La2YO3 (P-3m1), +2.4% biaxial strain in the (0001) plane; GAM; V/N 17.2 Å3/atom
Ta4TiC2N3 (P3m1, trigonal); DFT (LDA); V/N 10.6 Å3/atom
WRu3In2 (P4/mmm, tetragonal); DFT (r2SCAN); V/N 15.9 Å3/atom
Mg3ZnO4 (Pmmm, orthorhombic), at 8 GPa; DFT (PBEsol); V/N 9.0 Å3/atom
ZrAuCu4 (F-43m, cubic); DFT (PBEsol); V/N 13.6 Å3/atom
Sn5Ge4Si (I-4, tetragonal); GFN1-xTB (tight binding); V/N 28.1 Å3/atom
Mg3HgS4 (P-43m), +1% biaxial strain in the (110) plane; PBEsol+D4; V/N 23.0 Å3/atom
Y4AsS3 (I4/mmm, tetragonal); AM05; V/N 21.3 Å3/atom
CaMg2Pt3 (P4/mmm); hybrid DFT (HSE06); V/N 17.0 Å3/atom
Mg2Cd4S3Se3 (Cm, monoclinic); HISS; V/N 20.6 Å3/atom
CaLiScIn (F-43m, cubic); PET-OMAD-S (machine-learned potential); V/N 23.9 Å3/atom
Ta6AgSn (Pm-3, cubic); DFT (PBEsol); V/N 17.8 Å3/atom
HfW (P21/m, monoclinic); DFT (r2SCAN); V/N 18.4 Å3/atom
3C-SiC (F-43m); SCAN+rVV10; V/N 10.3 Å3/atom [experiment: volume 10.35 Å³/atom (diffraction)]
LaLiSTe (R-3m, rhombohedral), +1.5% biaxial strain in the (10-10) plane; DFT (r2SCAN); V/N 28.4 Å3/atom
Ba2CdWO6 (I4/m); PET-OMAD-S (machine-learned potential); V/N 14.4 Å3/atom